{"compound": "Mg2SeTe", "space_group": "P3m1", "system": "external pressure of 6 GPa", "method": "revPBE0", "calculated smallest direct gap [eV]": 3.655}
{"compound": "zirconium titanate (ZrTiO4)", "space_group": "Pc", "system": "constrained to the HfZrO4 lattice", "method": "DFT (PBEsol)", "calculated smallest direct gap [eV]": 2.830, "experimental value": "unstrained ZrTiO4 (alloy, Pbcn): band gap = 3.65 eV (diffuse reflectance at room temperature)"}
{"compound": "BeSiSb2", "space_group": "I-42d", "method": "HSE06 hybrid DFT", "calculated smallest direct gap [eV]": 1.382}
{"compound": "chalcopyrite magnesium silicon phosphide", "space_group": "I-42d", "system": "external pressure of 1 GPa", "method": "BEEF-vdW", "calculated smallest direct gap [eV]": 1.546, "experimental value": "MgSiP2 (chalcopyrite, I-42d) at ambient pressure: band gap = 2.34 eV (UV-vis-NIR transmittance)"}
{"compound": "SrPdTe", "space_group": "I41md", "method": "SOGGA11-X", "calculated smallest direct gap [eV]": 2.519}
{"compound": "KLi2Bi", "space_group": "R-3m", "method": "HSE06 hybrid DFT", "calculated smallest direct gap [eV]": 0.650, "mh* (harmonic average over directions) [m0]": 0.217}
{"compound": "SnS2", "space_group": "R-3m", "system": "+1.6% biaxial strain in the (0001) plane", "method": "HSE06+D3(BJ)", "calculated smallest direct gap [eV]": 2.492, "elastic strain energy [meV atom⁻¹]": 5.779, "⟨σ∥⟩ (tension positive) [GPa]": 2.590, "experimental value": "unstrained SnS2 (CdI2 type, P-3m1): smallest direct gap = 2.88 eV (single crystal, forbidden direct transitions, optical absorption)"}
{"compound": "molybdenum trioxide (MoO3)", "space_group": "P63", "system": "+1.2% equibiaxial strain in (10-10)", "method": "B1WC", "calculated smallest direct gap [eV]": 3.893, "experimental value": "MoO3 (orthorhombic alpha-MoO3, Pnma): smallest direct gap = 3.2 eV (nanostructure, diffuse reflectance spectroscopy)"}
{"compound": "β-cristobalite silica", "space_group": "I-42d", "system": "+3% equibiaxial strain in (100)", "method": "DD-RSH-CAM", "calculated smallest direct gap [eV]": 10.86, "experimental value": "unstrained SiO2 (P42/mnm): optical gap = 8.75 eV (single crystal, 290 K, optical absorption threshold)"}
{"compound": "zinc-blende beryllium telluride", "system": "[110], [001] shear strain component = +1.5%", "method": "revPBE0", "calculated smallest direct gap [eV]": 5.051, "elastic strain energy [meV atom⁻¹]": 0.853, "shear component of the stress tensor [GPa]": 0.778, "experimental value": "unstrained BeTe (F-43m): smallest direct gap = 4.2 eV"}
{"compound": "RbAgS", "space_group": "P63/mmc", "method": "evGW@r²SCAN", "calculated smallest direct gap [eV]": 1.425}
{"compound": "wurtzite BP", "space_group": "P63mc", "system": "+1.6% uniaxial strain along [0001]", "method": "HSE06 hybrid DFT", "calculated smallest direct gap [eV]": 3.764, "experimental value": "BP (F-43m): smallest direct gap = 4.25 eV (film, photo- and electroreflectance)"}
{"compound": "K2CaH3F", "space_group": "Immm", "system": "-1% equibiaxial strain in (001)", "method": "AK13", "calculated smallest direct gap [eV]": 6.198}
{"compound": "Na2TlInBr4", "space_group": "P2/m", "method": "evGW@r²SCAN", "calculated smallest direct gap [eV]": 4.710}
{"compound": "Pb4SnSe2Te3", "space_group": "R3m", "method": "optB86b-vdW", "calculated smallest direct gap [eV]": 0.449}
{"compound": "SbNS2F6", "space_group": "C2/m", "system": "external pressure of 2 GPa", "method": "DD-PBE0", "calculated smallest direct gap [eV]": 4.836}